Calculated properties

At the r2SCAN+rVV10 shifted to the HSE06 gap level, C₁₆H₁₅N₃O₅ (P1̄) shows a calculated excess of the optical onset over the energy gap of 1.02 eV, a direct absorption edge (α = 10 μm⁻¹) of 4.09 eV, an α_dir(589 nm) of 0.00 per μm and an ideal solar cell efficiency for a 0.5 μm thick absorber with direct absorption only of 2.8 %.
According to r²SCAN, Ge₄Pd₄Y₃ (Immm) has a formation enthalpy of -0.92 eV/atom.
According to r2SCAN+rVV10, ErK₄Se₈Tb₃ (R3̄m) has a splitting of the top two valence bands of 0.00 eV.
At the r2SCAN+rVV10 level, K₄Np₃Se₈Y (R3̄m) shows a spin splitting between the valence band edges of 1.53 eV and a CBM offset between the two spin channels of 0.35 eV.
At the r2SCAN+rVV10 level, AgBa₈Bi₅ (I4̄) shows a calculated VBM–CBM gap of 0.90 eV.
According to r²SCAN, Ga₅NiSc₆ (Cmmm) has a net spin moment of 0.10 μB per atom.
At the r²SCAN level, Cd₃La₄Li (I4/mmm) shows a mean atomic volume of 30.3 Å3/atom.
According to r²SCAN, HfTaFe (I4mm) (remark: metallic, and in good metals electrons carry most of the heat) has a bulk-to-shear modulus ratio of 2.17, a longitudinal speed of sound of 4.33 km/s, a shear-wave speed cs of 2.31 km/s, a mean sound speed of 2.59 km/s, a Debye temperature θD of 301 K and a minimum phonon thermal conductivity of 0.76 W m-1 K-1.
According to r2SCAN+rVV10, IrNi₂Te₆ (C2/m) has an average atomic basin volume of nickel from Bader analysis of 12.7 Å^3, an average atomic basin volume of iridium from Bader analysis of 19.9 Å^3 and an average atomic basin volume of tellurium from Bader analysis of 27.4 Å^3.
At the r2SCAN+U level, Cl₆InNa₂Np (R3) shows a μ_0M_s of 0.16 T.
According to r2SCAN+rVV10, C₁₃H₁₄O₃ (P1̄) has an elastic modulus c24 of 0.2 GPa, an elastic modulus c25 of -1.0 GPa, an elastic modulus c26 of 1.5 GPa, an elastic modulus c34 of -0.7 GPa, an elastic modulus c35 of 0.3 GPa and an elastic modulus c36 of -1.1 GPa.
At the r²SCAN level, La5ScAg4 (P4/mmm) shows a width of the hyperbolic frequency range of 0.00 eV and a mean imaginary part of the interband dielectric function from 800 to 2500 nm of 39.
According to r²SCAN, Ni2Al2Si (P-3m1) has an elastic modulus c11 of 296 GPa, an elastic modulus c12 of 124 GPa, an elastic modulus c13 of 77.4 GPa, an elastic modulus c33 of 323 GPa, an elastic modulus c44 of 116 GPa and an elastic modulus c14 of -8.7 GPa.
At the r2SCAN shifted to the HSE06 gap + SOC level, Ca₅Po₄Se (Immm) shows a calculated excess of the optical onset over the energy gap of 1.07 eV, a direct absorption edge (α = 10 μm⁻¹) of 2.73 eV, an α_dir(589 nm) of 0.18 per μm and an ideal solar cell efficiency for a 0.5 μm thick absorber with direct absorption only of 8.7 %.
At the r²SCAN level, verbeekite (palladium diselenide) shows a splitting of the top two valence bands of 0.31 eV.
At the r²SCAN level, BaCu₉Si₄ (I4/mcm) shows a mean atomic volume of 13.8 Å3/atom. Experimentally, it has a volume of 14.08 Å³/atom (diffraction).